Relaxed structures from a DFT study of Se on O's site in GeO2 (P3121)

They can include metastable forms and reference structures, such as a clean host or a free molecule. Learned potentials proposed many of the starting structures, and made any amorphous part.

A periodic cell (24 Ge, 47 O and 1 Se atoms, charge +4), relaxed in r2SCAN with forces of up to 0.31 eV/Å left:
72
Lattice="-4.9875 -8.6387 0 -9.9751 0 0 0 0 -11.3487" pbc="T T T"
Ge -3.756 -6.182 -11.302
O -1.992 -0.404 -10.981
O -6.856 -0.211 -11
O -4.372 -4.628 -10.862
O -9.212 -4.519 -10.786
O -11.427 -2.947 -9.983
O -6.225 -2.721 -9.887
O -13.903 -7.316 -9.776
Ge -4.515 -3.196 -9.845
Ge -10.361 -4.265 -9.462
Ge -7.651 -0.042 -9.435
Ge -2.51 -0.22 -9.319
O -8.092 -7.12 -9.235
O -11.328 -5.649 -8.983
O -8.716 -1.354 -9.005
O -3.672 -1.522 -8.873
Se -7.187 -5.842 -8.42
Ge -5.174 -7.263 -8.341
O -1.102 -0.149 -8.256
O -4.217 -3.909 -8.236
O -11.621 -8.264 -8.097
O -9.318 -3.932 -8.07
Ge -8.607 -2.393 -7.563
Ge -11.147 -6.655 -7.531
Ge -3.575 -2.562 -7.277
O -6.941 -2.687 -7.084
O -14.089 -7.188 -6.996
O -9.512 -6.998 -7.026
O -1.897 -2.785 -6.9
O -7.083 -6.102 -6.67
O -9.389 -1.684 -6.155
O -11.875 -5.933 -6.095
O -4.475 -1.722 -6.054
Ge -8.62 -6.322 -5.686
Ge -6.186 -1.963 -5.659
Ge -13.534 -6.255 -5.599
Ge -11.009 -1.989 -5.561
O -4.319 -4.692 -5.315
O -6.79 -0.374 -5.211
O -9.156 -4.744 -5.09
O -1.834 -0.486 -5.148
O -6.374 -3.028 -4.264
O -13.782 -7.28 -4.19
O -8.703 -7.31 -4.245
O -11.151 -3.008 -4.113
Ge -5.3 -4.358 -3.865
Ge -10.295 -4.487 -3.78
Ge -7.818 -0.058 -3.824
Ge -2.797 -0.088 -3.727
O -6.251 -5.79 -3.488
O -8.877 -1.426 -3.403
O -11.429 -5.696 -3.237
O -3.95 -1.291 -3.118
O -4.312 -4.05 -2.427
O -11.858 -8.397 -2.348
O -6.766 -8.326 -2.342
O -9.226 -4.101 -2.242
Ge -6.184 -6.713 -1.978
Ge -11.309 -6.81 -1.854
Ge -3.667 -2.513 -1.892
Ge -8.69 -2.344 -1.938
O -9.607 -6.854 -1.378
O -1.997 -2.761 -1.415
O -7.026 -2.636 -1.433
O -4.632 -7.024 -1.194
Ge -8.791 -5.391 -0.882
O -7.093 -5.759 -0.776
O -9.504 -1.682 -0.534
O -12.055 -6.096 -0.41
O -4.482 -2.042 -0.293
Ge -1.207 -1.931 -0.084
Ge -6.29 -1.829 -0.075

A periodic cell (24 Ge, 47 O and 1 Se atoms, charge +4), relaxed in r2SCAN with forces of up to 0.24 eV/Å left:
72
Lattice="-4.9875 -8.6387 0 -9.9751 0 0 0 0 -11.3487" pbc="T T T"
Ge -3.762 -6.181 -11.303
O -2.013 -0.404 -10.997
O -6.827 -0.204 -11
O -4.362 -4.621 -10.87
O -9.223 -4.494 -10.803
O -11.416 -2.912 -9.974
O -6.225 -2.735 -9.89
O -13.892 -7.302 -9.775
Ge -4.516 -3.21 -9.834
Ge -10.356 -4.237 -9.462
Ge -7.626 -0.015 -9.442
Ge -2.515 -0.242 -9.328
O -8.071 -7.14 -9.218
O -11.339 -5.611 -8.984
O -8.688 -1.327 -9.002
O -3.677 -1.542 -8.871
Se -7.18 -5.857 -8.402
Ge -5.174 -7.273 -8.35
O -1.093 -0.164 -8.269
O -4.216 -3.928 -8.225
O -11.595 -8.229 -8.106
O -9.308 -3.91 -8.074
Ge -8.591 -2.375 -7.569
Ge -11.144 -6.617 -7.535
Ge -3.577 -2.578 -7.273
O -6.932 -2.688 -7.077
O -14.087 -7.196 -7.011
O -9.497 -6.92 -7.04
O -1.893 -2.786 -6.91
O -7.075 -6.145 -6.651
O -9.388 -1.671 -6.162
O -11.884 -5.909 -6.097
O -4.467 -1.743 -6.04
Ge -8.618 -6.326 -5.657
Ge -13.543 -6.251 -5.607
Ge -11.005 -1.99 -5.568
Ge -6.183 -1.969 -5.648
O -4.35 -4.699 -5.323
O -6.781 -0.373 -5.212
O -9.121 -4.743 -5.059
O -1.835 -0.49 -5.145
O -6.387 -3.032 -4.252
O -13.777 -7.274 -4.193
O -8.736 -7.345 -4.247
O -11.149 -3.014 -4.124
Ge -5.32 -4.37 -3.863
Ge -10.288 -4.487 -3.771
Ge -7.815 -0.056 -3.829
Ge -2.807 -0.108 -3.725
O -6.273 -5.803 -3.487
O -8.874 -1.425 -3.414
O -11.426 -5.693 -3.237
O -3.947 -1.325 -3.124
O -11.854 -8.396 -2.354
O -4.328 -4.074 -2.423
O -6.786 -8.336 -2.336
O -9.228 -4.098 -2.236
Ge -6.196 -6.723 -1.973
Ge -11.307 -6.81 -1.859
Ge -3.678 -2.539 -1.884
Ge -8.69 -2.342 -1.946
O -9.604 -6.846 -1.377
O -2.005 -2.78 -1.412
O -7.034 -2.642 -1.429
O -4.649 -7.035 -1.185
Ge -8.791 -5.385 -0.876
O -7.093 -5.754 -0.77
O -9.519 -1.66 -0.558
O -12.062 -6.103 -0.418
O -4.49 -2.055 -0.29
Ge -1.215 -1.921 -0.097
Ge -6.299 -1.834 -0.072

A periodic cell (24 Ge and 48 O atoms), relaxed in DD-RSH-CAM with forces of up to 0.12 eV/Å left:
72
Lattice="-4.9875 -8.6387 0 -9.9751 0 0 0 0 -11.3487" pbc="T T T"
O -9.246 -4.777 -10.819
O -4.244 -4.767 -10.811
O -1.756 -0.453 -10.807
O -6.738 -0.449 -10.801
O -13.688 -7.338 -10.004
O -8.683 -7.331 -9.998
O -11.193 -3.024 -10.011
O -6.223 -3.033 -10.021
Ge -12.689 -8.618 -9.457
Ge -7.696 -8.623 -9.456
Ge -10.196 -4.305 -9.466
Ge -5.212 -4.302 -9.469
O -11.199 -5.574 -8.901
O -6.197 -5.589 -8.916
O -8.704 -1.251 -8.898
O -3.717 -1.248 -8.893
O -11.704 -8.157 -8.127
O -6.708 -8.169 -8.127
O -9.203 -3.844 -8.142
O -4.243 -3.833 -8.131
Ge -11.102 -6.654 -7.568
Ge -6.108 -6.661 -7.576
Ge -8.614 -2.339 -7.572
Ge -3.633 -2.337 -7.565
O -9.493 -6.882 -7.024
O -4.501 -6.878 -7.023
O -7.008 -2.567 -7.021
O -2.028 -2.585 -7.017
O -11.985 -6.059 -6.219
O -6.997 -6.06 -6.234
O -9.509 -1.748 -6.23
O -4.516 -1.735 -6.221
Ge -13.595 -6.275 -5.677
Ge -8.604 -6.282 -5.684
Ge -11.115 -1.977 -5.679
Ge -6.125 -1.965 -5.676
O -9.205 -4.776 -5.129
O -4.22 -4.77 -5.122
O -6.74 -0.465 -5.125
O -1.745 -0.472 -5.124
O -13.695 -7.353 -4.344
O -8.698 -7.358 -4.346
O -11.194 -3.052 -4.341
O -6.207 -3.044 -4.342
Ge -12.698 -8.631 -3.79
Ge -10.18 -4.317 -3.79
Ge -5.204 -4.318 -3.788
Ge -2.721 -0.003 -3.789
O -6.195 -5.609 -3.252
O -11.166 -5.601 -3.232
O -8.719 -1.259 -3.232
O -3.722 -1.279 -3.239
O -11.727 -8.169 -2.452
O -9.209 -3.846 -2.456
O -6.747 -8.174 -2.443
O -4.249 -3.851 -2.436
Ge -11.112 -6.673 -1.891
Ge -6.132 -6.669 -1.901
Ge -8.623 -2.338 -1.899
Ge -3.639 -2.345 -1.891
O -7.016 -2.557 -1.35
O -9.52 -6.938 -1.314
O -4.535 -6.91 -1.328
O -2.033 -2.576 -1.343
O -12.012 -6.05 -0.567
O -7.027 -6.035 -0.577
O -9.516 -1.735 -0.56
O -4.526 -1.734 -0.552
Ge -8.622 -6.283 -0.006
Ge -3.64 -6.277 -0.005
Ge -6.135 -1.953 -0.007
Ge -1.146 -1.958 -0.006

A periodic cell (24 Ge, 47 O and 1 Se atoms, charge +3, atomic moments summing to 0.7 μB), relaxed in r2SCAN with forces of up to 0.36 eV/Å left:
72
Lattice="-4.9875 -8.6387 0 -9.9751 0 0 0 0 -11.3487" pbc="T T T"
Ge -8.674 -6.155 -11.298
O -1.916 -0.341 -11.071
O -4.201 -4.603 -10.923
O -6.741 -0.332 -10.91
O -9.245 -4.575 -10.797
O -11.354 -2.863 -9.951
O -13.827 -7.327 -9.888
O -6.321 -2.931 -9.921
O -8.667 -7.142 -9.819
Ge -7.736 -8.624 -9.564
Ge -5.148 -4.157 -9.491
Ge -10.311 -4.179 -9.448
Ge -7.588 -0.024 -9.424
O -11.266 -5.578 -8.951
O -5.986 -5.65 -9.008
O -8.768 -1.188 -8.863
O -3.829 -1.165 -8.867
Ge -5.164 -7.131 -8.55
O -6.432 -8.319 -8.372
O -11.551 -8.21 -8.078
O -4.105 -3.868 -8.119
O -9.315 -3.846 -8.015
Ge -11.051 -6.608 -7.552
Ge -8.609 -2.311 -7.496
Ge -3.542 -2.304 -7.543
O -4.212 -7.198 -7.107
Se -7.908 -6.014 -7.061
O -6.933 -2.662 -7.08
O -1.862 -2.542 -7.101
O -9.38 -6.913 -6.901
O -11.855 -5.972 -6.126
O -4.403 -1.759 -6.101
O -9.39 -1.662 -6.061
Ge -13.521 -6.355 -5.7
Ge -6.096 -1.952 -5.685
Ge -1.104 -1.911 -5.639
O -4.472 -4.889 -5.356
O -6.744 -0.4 -5.189
O -1.84 -0.369 -5.187
O -9.084 -4.58 -4.76
Ge -7.939 -5.895 -4.643
O -13.765 -7.339 -4.269
O -6.347 -3.092 -4.337
O -11.386 -2.996 -4.274
O -8.735 -7.32 -4.015
Ge -5.232 -4.349 -3.871
Ge -7.761 -0.064 -3.783
Ge -2.815 -0.17 -3.737
Ge -10.373 -4.238 -3.565
O -6.459 -5.708 -3.428
O -3.902 -1.458 -3.275
O -8.822 -1.379 -3.293
O -11.366 -5.636 -3.185
O -6.693 -8.415 -2.404
O -11.742 -8.335 -2.376
O -4.294 -4.105 -2.418
O -9.397 -3.906 -2.135
Ge -11.138 -6.775 -1.852
Ge -6.246 -6.824 -1.869
Ge -3.671 -2.521 -1.878
Ge -8.653 -2.342 -1.825
O -4.551 -6.93 -1.417
O -1.981 -2.732 -1.441
O -6.969 -2.635 -1.405
O -9.483 -6.968 -1.284
O -7.02 -5.947 -0.573
O -4.444 -1.811 -0.462
O -9.476 -1.579 -0.459
O -11.975 -6.171 -0.401
Ge -3.698 -6.193 -0.072
Ge -1.187 -1.911 -0.086
Ge -6.139 -1.934 -0.032

A periodic cell (24 Ge, 47 O and 1 Se atoms, charge +3, atomic moments summing to 0.7 μB), relaxed in r2SCAN with forces of up to 0.37 eV/Å left:
72
Lattice="-4.9875 -8.6387 0 -9.9751 0 0 0 0 -11.3487" pbc="T T T"
Ge -13.427 -6.259 -11.34
Ge -6.203 -2.055 -11.316
O -1.901 -0.628 -10.9
O -9.068 -4.739 -10.759
O -4.183 -4.731 -10.843
O -6.62 -0.45 -10.755
Ge -3.595 -0.601 -10.442
O -8.978 -7.547 -10.264
O -6.32 -3.168 -9.97
O -11.273 -3.149 -10.011
O -13.637 -7.288 -9.906
Ge -10.198 -4.418 -9.435
Ge -5.183 -4.402 -9.444
Ge -7.671 -0.028 -9.388
Se -6.245 -7.42 -8.952
O -11.243 -5.755 -8.994
O -4.127 -1.392 -8.999
O -8.811 -1.304 -8.971
O -6.284 -5.696 -8.792
O -11.706 -8.315 -7.953
O -4.23 -4.026 -8.017
O -9.295 -3.947 -7.992
Ge -8.616 -2.384 -7.576
Ge -3.731 -2.39 -7.592
Ge -11.078 -6.728 -7.532
O -1.998 -2.321 -7.249
O -9.375 -6.859 -7.079
O -6.949 -2.599 -7.079
O -4.414 -7.118 -6.653
Ge -6.125 -7.453 -6.534
O -11.866 -5.92 -6.166
O -4.461 -1.689 -6.16
O -9.479 -1.597 -6.228
O -6.962 -6.052 -5.904
Ge -1.151 -1.933 -5.763
Ge -6.15 -1.885 -5.673
Ge -8.716 -6.115 -5.628
Ge -13.448 -6.174 -5.457
O -1.713 -0.19 -5.319
O -9.287 -4.529 -5.165
O -6.757 -0.307 -5.185
O -4.185 -4.613 -5.076
O -8.929 -7.273 -4.294
O -11.382 -2.867 -4.31
O -6.337 -2.941 -4.268
O -13.646 -7.184 -4.027
Ge -7.774 -8.456 -3.759
Ge -10.322 -4.199 -3.768
Ge -12.663 -8.611 -3.717
Ge -5.287 -4.243 -3.743
O -11.349 -5.558 -3.333
O -8.77 -1.285 -3.297
O -3.726 -1.233 -3.308
O -6.279 -5.582 -3.176
O -6.626 -8.227 -2.465
O -11.592 -8.283 -2.35
O -9.321 -3.885 -2.353
O -4.345 -3.823 -2.292
Ge -11.037 -6.656 -1.978
Ge -3.515 -2.341 -1.963
Ge -8.58 -2.355 -1.923
Ge -5.981 -6.69 -1.841
O -9.312 -6.81 -1.614
O -1.886 -2.7 -1.466
O -6.892 -2.634 -1.454
O -4.327 -6.986 -1.339
O -11.766 -6.015 -0.493
O -9.354 -1.701 -0.463
O -6.84 -6.203 -0.362
O -4.42 -1.64 -0.43
Ge -8.589 -6.266 -0.107
Ge -11.002 -2.102 -0.034
